First-principles data

When orthorhombic K2BaSi4 (No. 46) (under uniaxial strain of +0.8% in the [010] direction) is calculated with DFT (PBE), the cell volume per atom is 30.9 Å^3/atom. When MgCo2O3 (Imm2) is calculated with SevenNet-0 (machine-learned potential) (remark: not the ground state), the cell volume per atom is 12.3 Å^3/atom. When hexagonal WMoS2Te2 (No. 187) (P = 2 GPa) is calculated with PBE+D3(BJ), the cell volume per atom is 19.7 Å^3/atom. We ran DFT (PBEsol) on tetragonal Li2CaGeO4 (No. 121) (-1% biaxial strain parallel to (001)) and found that its cell volume per atom is 10.7 Å^3/atom. In experiments on unstrained Li2CaGeO4 (I-42m), the volume is 10.89 Å³/atom (diffraction). When La4Mn3FeSi4 (I-42m) is calculated with SevenNet-l3i5 (machine-learned potential), the cell volume per atom is 20.2 Å^3/atom. When In5P2As3 (Imm2) is calculated with DFT (LDA), the cell volume per atom is 26.5 Å^3/atom. We ran DFT (PBE) on trigonal PbSiC2 (No. 156) and found that its cell volume per atom is 14.4 Å^3/atom. When rhombohedral ZnSiO3 (No. 161) is calculated with DFT (PBE), the cell volume per atom is 8.7 Å^3/atom. In the lab, ZnSiO3 (C2/c) shows a volume of 11.05 Å³/atom (diffraction). We ran PET-OMat-S+D3(BJ) (machine-learned potential) on MoSeTe (P63mc) (+0.5% biaxial strain in the (0001) plane) and found that its cell volume per atom is 22.0 Å^3/atom. When La2Hg (P63/mmc) is calculated with DFT (PBEsol), the cell volume per atom is 29.8 Å^3/atom. We ran PBE+U on laihunite (Fe3Si2O8) and found that its cell volume per atom is 11.4 Å^3/atom. We ran DFT (PBEsol) on trigonal Ag2InScO4 (No. 164) (-1% biaxial strain parallel to (0001)) and found that its cell volume per atom is 13.8 Å^3/atom.